Simulation summary

When rhombohedral tellurium disulfide (TeS₂) in R-3m is calculated with HSE06+D3, the net magnetic moment μ is 0.00 μ_B/atom.
We ran r2SCAN on hexagonal ThCoGa in P-62m and found that its shear modulus is 46 GPa and its E is 122 GPa.
In experiments on YInO3 (P63cm), the band gap is 3.8 eV (powder, diffuse reflectance edge). We ran an optimally tuned hybrid with spin-orbit coupling on h-yttrium indium oxide and found that its theoretical bandgap is 4.35 eV.
We ran DD-RSH-CAM with spin-orbit coupling on monoclinic MgCd₂Te₃ in Cc and found that its theoretical energy by which the lowest direct gap exceeds the band gap with the DD-RSH-CAM functional is 0.00 eV.
When tetragonal In₄PbBi₃(213) in I4/mcm is calculated with r2SCAN (remark: on the In2Bi side of (213), O next to In and Pb, H to In), the kinetic barrier to dissociation of surface-bound H₂O with the r2SCAN meta-GGA is 1.14 eV, the r2SCAN H₂O(g) dissociative chemisorption barrier is 0.89 eV, the r2SCAN dissociative adsorption energy of H₂O (adjacent fragments) is 0.40 eV and the r²SCAN transition state energy for dissociative chemisorption of H₂O is 0.889 eV.
When orthorhombic ZrBi in Cmcm is calculated with r²SCAN+rVV10, the ΔEf is -0.51 eV per atom.
We ran r²SCAN+U, scaled to measurement on Ca2SiSe4 in Pnma (remark: relaxed in a higher quartet, so perhaps too high) and found that its photoluminescence (PL) emission energy of divalent manganese from r2SCAN with a Hubbard U correction is 1.68 eV.
When cubic zirconium monogermanide (ZrGe) in Fm-3m is calculated with r2SCAN, the net magnetic moment μ is 0.00 μ_B/atom.
We ran r2SCAN on cubic RhSbSe in P2₁3 and found that its ΔEf is -0.64 eV per atom.
As measured, MgS (Fm-3m) has a formation enthalpy of -79.4 kcal/mol (298 K). We ran r2SCAN on rock-salt magnesium sulfide and found that its ΔEf is -1.68 eV per atom.
When the (130) surface of TaMoB in Cmcm is calculated with r2SCAN, the work function is 4.06 eV.
We ran r2SCAN on MnGe in P6/mmm and found that its shear modulus is 84 GPa and its E is 207 GPa.
When orthorhombic Pd₄AlSi in Pnma is calculated with RPBE, the energy of hydrogen adsorption with the revised Perdew–Burke–Ernzerhof (RPBE) functional is -0.43 eV, the energy of sulfur adsorption with the revised Perdew–Burke–Ernzerhof (RPBE) functional is -1.057 eV and the RPBE adsorption energy difference E_ads(H) − E_ads(S) is 0.63 eV.
We ran RPA, on RPBE's structures on triclinic Hf₁₁N₁₂(001) in P-1 and found that its CO adsorption energy (RPA) is -0.47 eV.
When tetragonal ScMn₂Ga₅(114) in I4/mmm is calculated with r2SCAN, the r2SCAN molecular adsorption energy of H₂O is -0.86 eV.
When orthorhombic BaSiN₂ in Cmce (gap: HSE06, wavelength: 589, thickness: 500) is calculated with r²SCAN with independent particles and HSE06's gap, at 589 nm, the refractive index n at 589 nm (below the direct band gap) is 2.22 and the birefringence Δn at 589 nm for a photon energy below the direct gap is 0.028.